Simulation summary

compound, symmetry, system, method, remark, result, experiment
Ca2AuGa, Amm2, -, r2SCAN+SOC, -, V/N 26 Å³ per atom, -
CsCrTe₂, R3̄m, "(112̄0) slab, film 6.2 angstroms in thickness", SevenNet-0 (machine-learned potential), -, surface energy 0.2 J/m2, -
SbTe, P3̄m1, "Sn replacing Sb (site 1 of 3), substituted fraction x = 1/24", r2SCAN+D3(BJ), -, substitutional energy -0.4 eV, -
RuCo₂Ni, P6̄m2, "(112̄0) slab, film 7.7 angstroms in thickness", DFT-r2SCAN, -, work function Φ 4.3 eV, -
tetragonal SiS2, I-42d, "Re substituting for Si, 1 in 8", DFT-r2SCAN, -, energy at which optical absorption first reaches 10 per micrometre 2.860 eV; reflectance at 589 nm 18.95 %; n(589 nm) 2.542; 589 nm extinction coefficient 0.011; n(193 nm) 2.498; 193 nm extinction coefficient 1.625, -
Hf₄In₂BN, P3̄m1, "(101̄0) slab, film 5.8 angstroms in thickness", HISS, -, density of states within about 0.2 eV of the Fermi energy 0.527 states/eV per atom, -
CaRhSi, P4/nmm, "(100) surface, 14.3 Å film", DFT-HSE06, doubtful: it includes the strain energy of another functional's geometry, surface energy 1.2 J/m2, -
akimotoite (MgSiO3), R-3, "Nb substituting for Si, 1 in 8", HSE12s, -, calculated width of the largest electronic gap close to EF 3.918 eV; calculated HOMO-LUMO gap 2.662 eV; total magnetization of the cell 1 μB; highest spin moment of any atom 0.545 μB, "undoped MgSiO3 (enstatite, Pbca): band gap = 8.8 eV (300 K, normal-incidence specular reflectance)"
TiRu₄Ge₃, I4/mmm, "Sc replacing Ti, substituted fraction x = 1/4", DFT-r2SCAN, -, density of states within about 0.4 eV of the Fermi energy 0.185 states/eV per atom, -
Cr2InCl6, P-31m, "(10-11) surface, 12.7 Å film", DFT-PBEsol, -, calculated E_gap 0.0 eV, -
Sn2TiO4, P42/mbc, -, DFT-HSE06, -, calculated width of the largest electronic gap close to EF 2.059 eV; calculated HOMO-LUMO gap 2.059 eV, "optical gap = 1.5 eV (roughly, the onset of the photovoltage, at an unstated temperature, by surface photovoltage spectroscopy, on a powder)"
Tl₂PbZrSe₄, C2/c, "Sc replacing Zr, substituted fraction x = 1/4", DFT-r2SCAN, -, substitutional energy 0.1 eV, -